formula & space group & system & functional & result & measured \\
\hline
Tl2HfS3 & P21/m & (001) surface & DFT (r2SCAN) & surface energy 0.1 J/m2 & - \\
BaCd2O3 & Cmcm & - & derived from DFT (r2SCAN) & band gap of the r2SCAN run from which G0W0 starts 1.29 eV & - \\
Mo$_3$CuY$_4$Ra$_8$O$_{24}$ & I4/mmm & - & r2SCAN+U+rVV10 & volume 15 Å³/atom & - \\
Ga$_3$Co$_8$Fe$_4$Ge & R$\bar{3}$m & - & DFT (r2SCAN) & tensile strain at the peak stress 20 %; ideal tensile strength along c 26.2 GPa & - \\
FeMn$_7$ & Fm$\bar{3}$m & - & DFT (r2SCAN) & formation energy 0.1 eV/atom & - \\
NaSrP3O9 & P-1 & - & r2SCAN+rVV10 & volume 13 Å³/atom & - \\
MAX-phase GaTa$_2$C & - & - & DFT (r2SCAN) & net magnetic moment 0.0 μB/atom & - \\
TaZrSb & I4/mmm & - & DFT (r2SCAN) & formation energy -0.5 eV/atom & - \\
rocksalt sodium fluoride & Fm$\bar{3}$m & - & DFT (r2SCAN) & volume 12 Å³/atom & volume 12.44 Å³/atom (303 K, diffraction) \\
B20 chromium monosilicide & - & - & DFT (r2SCAN) & shear modulus 113 GPa; Young's modulus 274 GPa & Young's modulus 269.78 GPa \\
Pb$_3$SrS$_4$ & R$\bar{3}$m & - & hybrid DFT (HSE06) & calculated band gap 1.4 eV & - \\
AlIn$_3$F$_6$ & Immm & - & hybrid DFT (HSE06) & calculated band gap 3.5 eV & - \\
(021) MoBa$_3$N$_4$ surface & Pbca & - & DFT (r2SCAN) & ionization energy 2.6 eV & - \\
MgSiAsP & I2$_1$2$_1$2$_1$ & - & hybrid DFT (HSE06) & calculated least direct gap 1.85 eV & - \\
InNi$_4$Sb$_{12}$ & Im$\bar{3}$ & - & DFT (r2SCAN) & volume 23 Å³/atom & - \\
kyawthuite (bismuth antimonate) & - & - & DFT (r2SCAN) & density 8.31 g/cm³; energy above competing phases -73 meV/atom; cohesive energy 4.21 eV/atom & - \\